DFT results

MACE-MPA-0 (machine-learned potential) run on Sc₂MnC₂ (C2/m, No. 12) finished: lowest optical phonon at the zone centre (negative if imaginary) = 62.88 cm⁻¹
HSE run on USbTe (P4/nmm, No. 129), (100) slab, 6.4 Å film finished: computed band gap = 0.00 eV [measured: bulk USbTe (P4/nmm): band gap = 0 eV (a metal, no gap)]
r²SCAN run on La₂FeSnO₆ (R3̄, No. 148) (remark: not the ground state) finished: mean electron mass = 1.81 electron masses
r2SCAN+rVV10 run on Ni₂VPO₇ (Cm, No. 8), neutral O vacancy (site 3 of 5), 33-atom cell finished: net spin moment of the cell = 12 μB, largest spin moment on one atom = 1.690 μB